Benchmark for Fe3(PO4)2·8H2O (C2/m)

Volume. In the lab it is 8.38 Å³/atom (diffraction). Calculations give 8.06 Å³/atom with r2SCAN+U+rVV10.

Density. Measurements give 2.7 g/cm³ (vivianite, specific gravity of mineral) and 2.696 g/cm³ (vivianite, calculated from X-ray cell). Calculations give 2.79 g/cm³ with r2SCAN+U+rVV10.